Calculated properties

At the r2SCAN meta-GGA level, cubic Rb2AuTlF6 (rubidium gold thallium fluoride) [Fm-3m] (at the lattice parameters of Rb2AgTlF6) shows a density of states within about 0.2 eV of the Fermi level of 0.243 states/eV per atom.

According to r2SCAN meta-GGA, tetragonal intermetallic MoRu4Cu [I422] has a density of states within about 0.2 eV of the Fermi level of 1.228 states/eV per atom.

At the HSE06 hybrid DFT level, trigonal Ga2AlNAs2 [P-3m1] (at the lattice parameters of In2AlNAs2) shows a density of states within about 0.2 eV of the Fermi level of 0.310 states/eV per atom.

Experimentally, UGa2 (P6/mmm) has an ordered moment of 3 μB (for U, neutron diffraction). At the DFT (PBEsol) level, hexagonal intermetallic UGa2 [P6/mmm] (remark: doubtful: the cell's symmetry or starting geometry may have kept it from a lower structure) shows a density of states within about 0.2 eV of the Fermi level of 1.392 states/eV per atom, a mean Fermi velocity of 2.458 10⁵ m/s, a spin polarisation near the Fermi level of 24.30 % and a largest spin moment on one atom of 1.947 μB.

According to r2SCAN meta-GGA, tetragonal intermetallic HgPt5Pd2 [I4/mmm] has a density of states within about 0.2 eV of the Fermi level of 1.226 states/eV per atom.

According to vdW-DF2, cubic Fe3PtO (iron platinum oxide) [Pm-3m] (120° spin configuration) has a density of states within about 0.2 eV of the Fermi level of 1.480 states/eV per atom, a largest spin moment on one atom of 2.559 μB and an energy relative to the parallel start of 203.7 meV per Fe atom.

According to DFT (PBEsol), monoclinic intermetallic NiAgSn2 [P2_1/m] (-3% [010] uniaxial strain) has a density of states within about 0.2 eV of the Fermi level of 0.374 states/eV per atom, an energy relative to the unstrained cell of 0.871 meV/atom and a uniaxial stress, positive in tension of -0.593 GPa.

According to DFT (PBEsol), monoclinic ordered Sb2S0.5Se2.5 [C2/m] has a density of states within about 0.2 eV of the Fermi level of 0.133 states/eV per atom.

At the mBEEF level, Mo2GaC MAX phase (+2.25% shear deformation between [1-100] and [11-20]) shows a density of states within about 0.2 eV of the Fermi level of 0.535 states/eV per atom.

At the TASK level, trigonal intermetallic FeCoGa [P3m1] shows a density of states within about 0.2 eV of the Fermi level of 0.711 states/eV per atom, a spin polarisation near the Fermi level of -52.31 % and a largest spin moment on one atom of 2.875 μB.

At the HSE06 hybrid DFT level, tetragonal intermetallic BaMn2Pb2 [I4/mmm] shows a density of states within about 0.2 eV of the Fermi level of 0.167 states/eV per atom and a largest spin moment on one atom of 4.398 μB.

At the HSE06 hybrid DFT level, AlB2-type NbB2 [P6/mmm] (+1.5% shear deformation between [11-20] and [0001]) shows a density of states within about 0.2 eV of the Fermi level of 0.276 states/eV per atom and a mean Fermi velocity of 10.32 10⁵ m/s.

According to r2SCAN meta-GGA, tetragonal Cu3SiTe4 [I-42m] has a density of states within about 0.2 eV of the Fermi level of 0.450 states/eV per atom.

At the HSEsol level, cubic intermetallic Cr3Co [Pm-3n] (+1.6% [001] uniaxial strain) shows a density of states within about 0.2 eV of the Fermi level of 0.395 states/eV per atom, a spin polarisation near the Fermi level of 43.34 % and a largest spin moment on one atom of 1.914 μB.

According to HSE06 hybrid DFT, rhombohedral intermetallic MoPt3 [R-3m] has a density of states within about 0.2 eV of the Fermi level of 0.584 states/eV per atom, a mean Fermi velocity of 7.034 10⁵ m/s, a shear modulus (Hill average) of 77.61 GPa, a Young's modulus (Hill average) of 213.1 GPa, an elastic constant C11 of 414.2 GPa and an elastic constant C12 of 288.3 GPa.

At the r2SCAN meta-GGA level, orthorhombic Sr2Si3 (strontium silicide) [Cmcm] ((001)-plane biaxial strain: +2.4%, cell clamped out of plane) shows a density of states within about 0.2 eV of the Fermi level of 0.445 states/eV per atom, an energy relative to the unstrained cell of 10.29 meV/atom and a mean in-plane stress, positive in tension of 2.667 GPa.

At the DFT-LDA level, tetragonal intermetallic CuPd5Cd2 [I4/mmm] (at the lattice parameters of AgPd5Cd2) shows a density of states within about 0.2 eV of the Fermi level of 0.658 states/eV per atom.

According to DFT-LDA, trigonal Ti2ZrSe5Te [P3m1] ((0001)-plane biaxial strain: +3%, cell clamped out of plane) (remark: doubtful: the average over energy may be far from the value at the Fermi level itself, and can even change the other way) has a density of states within about 0.2 eV of the Fermi level of 0.289 states/eV per atom.

At the HSE06 hybrid DFT level, rhombohedral MoInO2 (molybdenum indium oxide) [R-3m] shows a density of states within about 0.2 eV of the Fermi level of 0.294 states/eV per atom and a mean Fermi velocity of 8.174 10⁵ m/s.

According to DFT-LDA, Co4NiCu [P-6] has a density of states within about 0.2 eV of the Fermi level of 0.987 states/eV per atom, a spin polarisation near the Fermi level of -67.75 %, a shear modulus (Hill average) of 106.3 GPa, a Young's modulus (Hill average) of 279.7 GPa, an elastic constant C11 of 409.9 GPa and an elastic constant C12 of 203.8 GPa.

At the HSE06 hybrid DFT level, cubic intermetallic Au2CoSn [Fm-3m] (remark: not the ground state) shows a density of states within about 0.2 eV of the Fermi level of 0.285 states/eV per atom, a spin polarisation near the Fermi level of -40.10 % and a largest spin moment on one atom of 2.321 μB.

At the PBEsol+SOC level, TaIrCoCu [F-43m] shows a density of states within about 0.2 eV of the Fermi level of 0.354 states/eV per atom.

At the r2SCAN meta-GGA level, tetragonal intermetallic Pt5Ni2 [I4/mmm] shows a density of states within about 0.2 eV of the Fermi level of 1.225 states/eV per atom, a spin polarisation near the Fermi level of -26.33 % and a largest spin moment on one atom of 0.828 μB.

At the r2SCAN meta-GGA level, tetragonal intermetallic Ta2MoGa2 [P4/mbm] shows a density of states within about 0.2 eV of the Fermi level of 0.270 states/eV per atom.

According to GAM, orthorhombic Mg2CdSnSe4 (magnesium cadmium tin selenide) [Pmm2] has a density of states within about 0.2 eV of the Fermi level of 0.085 states/eV per atom.

At the MS1 level, half-Heusler ErNiSb [F-43m] shows a density of states within about 0.2 eV of the Fermi level of 1.770 states/eV per atom, a mean Fermi velocity of 0.188 10⁵ m/s, a spin polarisation near the Fermi level of -98.83 % and a largest spin moment on one atom of 2.849 μB.

At the DFT (PBEsol) level, rhombohedral intermetallic Mg2CoZn3 [R-3m] (+1.2% shear deformation between [11-20] and [1-100]) shows a density of states within about 0.2 eV of the Fermi level of 0.508 states/eV per atom, an energy relative to the unstrained cell of 0.370 meV/atom and a shear stress of 0.662 GPa.

At the DFT (PBEsol) level, tetragonal Nb5Se4 (niobium selenide) [I4/m] (-0.75% [100] uniaxial strain) shows a density of states within about 0.2 eV of the Fermi level of 0.544 states/eV per atom, an energy relative to the unstrained cell of 0.312 meV/atom and a uniaxial stress, positive in tension of -0.670 GPa.

According to LDA (VWN), orthorhombic intermetallic ZrZnPbAl [Pmmm] (-1.6% isotropic strain within the (001) plane) has a density of states within about 0.2 eV of the Fermi level of 0.439 states/eV per atom.

According to r2SCAN meta-GGA, monoclinic ordered Ta2In0.5Ga0.5 [C2/m] (+2% isotropic strain within the (001) plane) has a density of states within about 0.2 eV of the Fermi level of 0.795 states/eV per atom, an energy relative to the unstrained cell of 6.692 meV/atom and a mean in-plane stress, positive in tension of 2.895 GPa.

At the DFT (PBEsol) level, cubic intermetallic MgErCu2 [Fm-3m] (remark: not the ground state; doubtful) shows a density of states within about 0.2 eV of the Fermi level of 2.681 states/eV per atom and a mean Fermi velocity of 1.416 10⁵ m/s.

According to rMS-RPBEl, GeSiC3 [Imm2] (at 7.5 GPa) has a density of states within about 0.2 eV of the Fermi level of 0.072 states/eV per atom.